Ti3Ta2C4 [P-3m1] was studied in r²SCAN, where its E_surf for the lowest-energy termination of the most easily formed face equals 2.10 J m⁻² and its WF of the most easily formed facet in its most stable termination equals 4.39 eV.
S₆Sc₅ [C2/m, #12] was studied in r²SCAN, where its volumetric mass density equals 3.31 g/cm³, its energy relative to competing phases equals -30 meV atom⁻¹, its atomisation energy per atom equals 5.65 eV/atom and its DOS at the Fermi level equals 0.43 per eV per atom.
Within r²SCAN, Y10Pb4C3 [I4/mmm] is found to have a calculated energy gap of 0.0 eV.
Within r²SCAN+rVV10, the (100) O₄SnZr surface [Cmmm, #65] is found to have a VBM depth below vacuum of 7.7 eV.
PKU-5 (Al4B6O15) was studied in r²SCAN, where its net magnetization equals 0.0 μB/atom.
Within r²SCAN, CeCoAl4 [Pmma] is found to have an E_form of -0.5 eV/atom.
the (101̄0) In₃Ir₂ surface [P3̄m1, #164] was studied in r²SCAN, where its vacuum work function equals 4.2 eV.
Fe64PtSi63 [Pm-3m] was studied in r²SCAN, where its volumetric mass density equals 7.04 g/cm³, its atomisation energy per atom equals 4.93 eV/atom and its DOS at the Fermi level equals 0.144 per eV per atom.
GaO₆Y₃ [Cmc2₁, #36] was studied in r²SCAN, where its hydrogenic donor ionization energy ED equals 50.8 meV, its hydrogenic donor radius equals 10.5 Å and its ε_static (point-charge screening) equals 13.5.
Within r²SCAN+rVV10, HoTe₂Tl [R3̄m, #166] is found to have an incompressibility of 37 GPa.
Within r²SCAN, Pt3ZnB [P-62m] is found to have a net magnetization of 0.0 μB/atom.
Within r²SCAN, Ag₂Ca₂Zn [Immm, #71] is found to have a net magnetization of 0.0 μB/atom.
Within r²SCAN, interstitial Li in Sc2O3 [R-3c] (remark: may include the filling of a band) is found to have an E_bind (single Li interstitial) of -1.23 eV and an insertion voltage for a single Li atom of -1.23 V.
Within r²SCAN+rVV10, Ag₄SiO₄ (silver orthosilicate) [P4₂/n, #86] is found to have a volumetric mass density of 6.81 g/cm³, an energy relative to competing phases of -4 meV atom⁻¹ and an atomisation energy per atom of 4.34 eV/atom.
Ca₂CdSe₅Zn₂ [I4̄m2, #119] was studied in r²SCAN+rVV10, where its net magnetization equals 0.0 μB/atom.
Ba3P4 [Fdd2] was studied in r²SCAN+rVV10, where its volumetric mass density equals 4.26 g/cm³, its energy relative to competing phases equals -36 meV atom⁻¹ and its atomisation energy per atom equals 4.17 eV/atom.
Ca₂N₂Zn [I4/mmm, #139] was studied in r²SCAN, where its volumetric mass density equals 3.61 g/cm³, its energy relative to competing phases equals -120 meV atom⁻¹ and its atomisation energy per atom equals 3.91 eV/atom.
CuMn2F9 [P-3m1] was studied in r²SCAN, where its calculated energy gap equals 0.0 eV.
Within r²SCAN, Cu₃TbTe₃ [Pnnm, #58] (remark: 4f moments left out) is found to have a net magnetization of 0.0 μB/atom.
AlNiO₈W₂ [P1, #1] was studied in r²SCAN+U, where its net magnetization equals 0.0 μB/atom.
Al₄LaNi [Pmma, #51] was studied in r²SCAN, where its E_form equals -0.5 eV/atom.
Be₃Te₄Zn [P4̄3m, #215] was studied in r²SCAN+rVV10, where its average volume per atom equals 24 Å^3/atom.
Within r²SCAN, the (312) BiInNb₆ surface [Pm3̄, #200] is found to have a surface energy of 1.9 J m⁻².
Neutral V_Si in C₃Si₂Ti₅ MAX phase was studied in r²SCAN, where its change in total supercell magnetisation on introducing a vacancy equals 0.11 μB.
the (011) ordered BeSnSb₀.₁₂₅As₁.₅P₀.₃₇₅ surface [C2, #5] was studied in r²SCAN, where its surface energy equals 0.9 J m⁻².
Within a search for hops corrected in HSE06 (with a learned potential, which alone relaxed some or all structures), Ba₆Na₂O₁₅Si₄ [P2₁/c, #14] is found to have a HSE06 3D percolation barrier for interstitial H migration of 0.876 eV.
The (107) surface of Gd2Zn [I4/mmm] was studied in r²SCAN, where its vacuum work function equals 3.1 eV.
Within RPBE, Ni4B3 [C2/c] (remark: on (11−2)) is found to have a Cdl (RPBE) of 16.8 μF/cm² and a zero-charge potential calculated with the RPBE functional of 0.09 V.
Within RPBE, the (111) KPt₃Si surface [P4mm, #99] is found to have a C adsorption energy (RPBE) of 1.88 eV, an O adsorption energy (RPBE) of -0.14 eV and a RPBE adsorption energy of C relative to that of O of 2.027 eV.
YSi₂ (yttrium disilicide) [P6/mmm, #191] was studied in PBEsol, where its average volume per atom equals 19 Å^3/atom. Experimentally, it has a volume of 17.71 Å³/atom (diffraction).
Within DD-RSH-CAM, Er2Hf2O7 [Fd-3m] (remark: 4f levels left out) is found to have a calculated DD-RSH-CAM Eg(min. direct) − Eg(fundamental) of 0.04 eV.
Interstitial N in AgGaTeSe [I212121] was studied in the study of a defect (r²SCAN+rVV10, against HSE06's band edges, with one trapped carrier's self-interaction removed), where its defect formation energy at mid-gap under the most favorable growth conditions equals 3.24 eV and its midgap interstitial formation energy E_form relative to the elemental phase equals 2.21 eV.